rhombohedral NbO6Pb2Zr (R3m) was studied in PBEsol, where its volume per atom equals 14 Å³ per atom.

monoclinic GaAlO3 (C2/m) was studied in MACE-MPA-0 (machine-learned potential), where its volume per atom equals 10 Å³ per atom.

trigonal Ge2SbScSe5 (P3m1) (-3% uniaxial strain along [1-100]) was studied in rev-vdW-DF2, where its volume per atom equals 24 Å³ per atom.

CuAu-I ordered As2GaIn (P-4m2) was studied in LDA, where its volume per atom equals 25 Å³ per atom.

Within PBE, monoclinic GeSi (C2/c) (at 1.5 GPa) is found to have a volume per atom of 22 Å³ per atom.

Within MACE-MPA-0 (machine-learned potential), PtS2 (Pnnm) (remark: doubtful: it relaxed to a cell whose proportions differ from the given one's by over 8%) is found to have a volume per atom of 18 Å³ per atom. As measured, PtS2 (P-3m1) has a volume of 18.26 Å³/atom (diffraction).

Within PBE, C15 Al2La is found to have a volume per atom of 23 Å³ per atom.

orthorhombic GeO6Si2 (C222) (+1.2% biaxial strain in the (100) plane) was studied in rigid-ion Morse (force field), where its volume per atom equals 15 Å³ per atom.

Within PET-MAD-S 1.6 (machine-learned potential), hexagonal Al6NbTa (P-6m2) is found to have a volume per atom of 16 Å³ per atom.

tetragonal CdN2RbY (P-4m2) was studied in PBEsol, where its volume per atom equals 23 Å³ per atom.

Within PBEsol, rhombohedral AlBBi2 (R3m) (at 3 GPa) is found to have a volume per atom of 25 Å³ per atom.

monoclinic Hf2Sb2SeTe (P2_1/m) (at 3 GPa) was studied in PBEsol, where its volume per atom equals 24 Å³ per atom.

In2SeS (P-6m2) (-2% biaxial strain in the (0001) plane) was studied in vdW-DF-C09, where its volume per atom equals 27 Å³ per atom.

trigonal CrN3RuTi (P3m1) (at 6 GPa) was studied in PBEsol, where its volume per atom equals 9 Å³ per atom.

Within revPBE+D3(BJ), SrSn2As2 (R-3m) (-0.8% biaxial strain in the (0001) plane) is found to have a volume per atom of 27 Å³ per atom. In the lab, unstrained SrSn2As2 (R-3m) shows a volume of 27.27 Å³/atom (diffraction).

bulk Janus 3R-MoSSe was studied in PET-OMAD-S+D3(BJ) (machine-learned potential), where its volume per atom equals 17 Å³ per atom.

tetragonal SSeZn2 (P-4m2) (+1.5% biaxial strain in the (001) plane) was studied in PBEsol, where its volume per atom equals 21 Å³ per atom.

rhombohedral Ge2MgO6Zn (R3) (-1% biaxial strain in the (0001) plane) was studied in PBEsol, where its volume per atom equals 10 Å³ per atom.

trigonal AlGa3Sb4 (P3m1) was studied in PET-OMAD-S (machine-learned potential), where its volume per atom equals 29 Å³ per atom.

BaPbZr2O6 (Pmm2) was studied in PBEsol, where its volume per atom equals 15 Å³ per atom.

Within PBE+U, monoclinic Bi2Ni3O9Sb (C2/m) is found to have a volume per atom of 13 Å³ per atom.

AuBr (P42/ncm) (+1.6% biaxial strain in the (001) plane) was studied in rev-vdW-DF2, where its volume per atom equals 28 Å³ per atom. In the lab, unstrained AuBr (P42/ncm) shows a volume of 28.02 Å³/atom (diffraction).

Within optB88-vdW, trigonal CHfN2Ta2 (P3m1) is found to have a volume per atom of 11 Å³ per atom.

Within PET-OMat-S+D3(BJ) (machine-learned potential), rhombohedral Cl2ILi (R-3m) (at 4.5 GPa) is found to have a volume per atom of 24 Å³ per atom.